In experiments on BaTa2O6 (orthorhombic), the band gap is 4.1 eV. According to GGA-PBE, orthorhombic BaTa$_2$O$_6$ in Pbam has a calculated band-gap energy of 3.02 eV.
At the r2SCAN meta-GGA level, monoclinic CaNi$_2$PtO$_6$ in C2 (remark: the magnetic order is undecided) shows a largest atom-resolved magnetic moment of 0.90 μ_B, a magnetization of 0.00 T and a min(E$_{non}$-FM) − E$_{FM}$ of -0.3 meV per magnetic atom.
At the r2SCAN+U+rVV10 level, monoclinic Mo(OH)$_3$·H$_2$O in Pc shows a ρ$_{calc}$ of 3.38 g/cm³ and a decomposition energy (negative if stable) of 27 meV per atom.
According to r2SCAN meta-GGA, Rh4Bi2SbAs in Pm has a ρ$_{calc}$ of 11.05 g/cm³, a decomposition energy (negative if stable) of 74 meV per atom, a crystal binding energy relative to isolated atoms of 4.30 eV per atom and a density of states at the Fermi energy of 0.51 per eV per atom.
At the r2SCAN+U+rVV10 level, monoclinic FeWCl$_6$ in Cc shows an E$_f$ of -1.08 eV per atom.
At the r2SCAN meta-GGA level, YScFe4 in F-43m shows a ρ$_{calc}$ of 6.33 g/cm³, a decomposition energy (negative if stable) of 44 meV per atom, a crystal binding energy relative to isolated atoms of 4.51 eV per atom and a density of states at the Fermi energy of 1.04 per eV per atom.
At the r2SCAN meta-GGA level, monoclinic RbNaTiO$_3$ in C2/c shows a bulk elastic modulus of 68 GPa.
At the r2SCAN meta-GGA level, Sr2La2CoN4 in I4/mmm shows a mean atomic volume of 18.5 Å^3/atom.
According to r2SCAN meta-GGA, orthorhombic CoNi$_2$In$_3$ in Cmmm has a largest atom-resolved magnetic moment of 1.76 μ_B, a magnetization of 0.25 T, a magnitude of the spin polarization at the Fermi level of 46 % and a min(E$_{non}$-FM) − E$_{FM}$ of 5 meV per magnetic atom.
At the BEEF-vdW level, L21 Mn$_2$CrAl in Fm-3m shows a ρ$_{calc}$ of 6.61 g/cm³ and a density of states at the Fermi energy of 0.75 per eV per atom.
According to r2SCAN meta-GGA, trigonal AgAu$_2$Sn$_2$ in P-3m1 (no spin) has a bulk elastic modulus of 78 GPa.
At the HSE06 hybrid DFT level, Ga4HfO8 in C2/m shows a calculated E$_g$^dir of 4.75 eV, a ρ$_{calc}$ of 6.37 g/cm³ and a decomposition energy (negative if stable) of 23 meV per atom.
According to r2SCAN meta-GGA, Ca3Al4B12 in I4/mmm has a G-modulus of 73 GPa and a Young's modulus of 182 GPa.
According to r2SCAN+U, CsV2F6 in Imma has a largest atom-resolved magnetic moment of 2.02 μ_B, a magnetization of 0.40 T, a magnitude of the spin polarization at the Fermi level of 100 % and a min(E$_{non}$-FM) − E$_{FM}$ of 15.1 meV per magnetic atom.
According to r2SCAN meta-GGA, BaGaSnBi in I4/mmm has a calculated band-gap energy of 0.00 eV.
In the lab, As2S3 (P21/c) shows a volume of 23.38 Å³/atom (diffraction). According to vdW-DF-cx, rhombohedral As$_2$S$_3$ in R3c has a mean atomic volume of 24.6 Å^3/atom.
At the PBEsol+DMFT at 600 K, paramagnetic level, cubic CaLa$_3$Co$_4$O$_{12}$ in Im-3 (double counting: following, kelvin: 600) shows a paramagnetic DMFT band gap of 0.0 eV, a largest screened local moment along one axis from paramagnetic DMFT of 3.3 μ_B and a maximum root-mean-square z component of the instantaneous local moment in DMFT of 3.42 μ_B.
At the HSE06 hybrid DFT level, trigonal Li$_5$Cu$_3$Re$_8$O$_{32}$ in P3 shows an E$_f$ of -1.63 eV per atom.
As measured, Al2Se3 (wurtzite, P63mc) has a band gap of 3.1 eV (298 K). As measured, Al2Se3 (α) has a density of 3.91 g/cm³. At the HSEsol level, trigonal Al$_2$Se$_3$ in P3$_1$ shows a calculated E$_g$^dir of 2.85 eV and a ρ$_{calc}$ of 3.97 g/cm³.
At the r2SCAN+rVV10 level, GdCl2 in P2/c shows a magnetization M of 0.00 μB per atom.
At the r2SCAN meta-GGA level, orthorhombic SrCaGe in Pnma shows an E$_f$ of -0.63 eV per atom.
According to r2SCAN meta-GGA, rhombohedral KAu$_3$Si in R-3m has a mean atomic volume of 24.7 Å^3/atom.
At the r2SCAN meta-GGA level, monoclinic KMnF$_4$ in C2/c shows an E$_f$ of -2.99 eV per atom.
At the r2SCAN meta-GGA level, UIrZn in P-62m shows a ρ$_{calc}$ of 14.64 g/cm³, a crystal binding energy relative to isolated atoms of 5.22 eV per atom and a density of states at the Fermi energy of 1.13 per eV per atom.
At the r2SCAN meta-GGA level, cubic Os$_2$ZrSn in Fm-3m shows a ρ$_{calc}$ of 14.46 g/cm³, a decomposition energy (negative if stable) of 56 meV per atom and a crystal binding energy relative to isolated atoms of 6.58 eV per atom.
According to r2SCAN meta-GGA, TlLaS4 in P4/nbm has a mean atomic volume of 25.5 Å^3/atom.
When KTaN2 (Pbca) is measured, the band gap is 2.5 eV (powder, diffuse reflectance). At the r2SCAN meta-GGA level, tetragonal KTaN$_2$ in P4/nmm shows a calculated E$_g$^dir of 0.46 eV.
At the r2SCAN meta-GGA level, trigonal Hf$_3$Co$_4$Cu$_2$Al$_3$ in P-3m1 shows a magnetization M of 0.33 μB per atom.
At the HSE06 hybrid DFT level, rhombohedral RbTlO$_2$ in R-3m shows an E$_f$ of -0.90 eV per atom.
In the lab, I (Cmce) shows a volume of 41.15 Å³/atom (100 K, diffraction). According to r2SCAN+D3, I in C2/m has a mean atomic volume of 41.5 Å^3/atom.
According to r2SCAN meta-GGA, Cs2GaH4I in I-42m has a magnetization M of 0.00 μB per atom.
At the r2SCAN+U level, monoclinic Sr$_2$FeNpO$_6$ in P2$_1$/c shows an E$_f$ of -3.01 eV per atom.